Simulation summary

Q: What does PET-OMAD-S (machine-learned potential) give for chalcopyrite Ga₀.₅Al₀.₅P?
A: The atomic volume is 20 Å³/atom.

Experiment gives unstrained BAs (F-43m) a volume of 13.63 Å³/atom (diffraction).
Q: What does PET-MAD-S 1.6 (machine-learned potential) give for c-BAs (+1.2% strain applied along the [111] axis)?
A: The atomic volume is 14 Å³/atom.